DFT results

Calculations on MgZn3O4 (space group P6_3mc, No. 186) with HSE06 hybrid DFT yield a calculated bandgap of 3.20 eV. As measured, MgZn3O4 (alloy, P63mc) has a band gap of 3.83 eV (film, optical absorption).
With HSE06 hybrid DFT, we obtain for GdAg16In15Se16S16 (space group P2) a calculated bandgap of 1.36 eV.
With HSE06 hybrid DFT, we obtain for Bi6O8Se (space group P4/mmm, No. 123) a calculated bandgap of 0.63 eV.
Calculations on LiTaO2 (space group P63/mmc) with HSEsol yield a calculated bandgap of 2.73 eV.